crystal	symmetry	case	theory	calculated band-gap energy [eV]	lab value
Ti3Ir2Pt	-	(101) slab, thickness ≈ 11 Å, indexed as {301} in the underlying tetragonal cell, Rh substituted for the outermost Ir	r2SCAN	0.0	-
monoclinic WSeS	C2/m	-	SCAN	1.1	WSeS (P3m1): optical gap 1.89 eV (film, 1 layer, 4 K, reflectance contrast and photoluminescence)
Sr6AsP2At3	C2/m	-	LAK	2.2	-
MgTiAu4	-	(010) film, about 9 Å thick ({001} on the underlying tetragonal axes), with Ag for the outermost Au	r2SCAN	0.0	-
orthorhombic ZrCoGe (100)	Pnma	film thickness 13.0 Å	r2SCAN	0.0	-
tetragonal ordered SrS0.2Se0.8	I4/mmm	-	HSE06	3.1	-
Fe4Co	Fmmm	(001) surface, 9.9 Å film	BEEF-vdW	0.0	-
rhombohedral In3GaP2Sb2 (11-20)	R3m	film thickness 8.6 Å	HSE06	1.6	-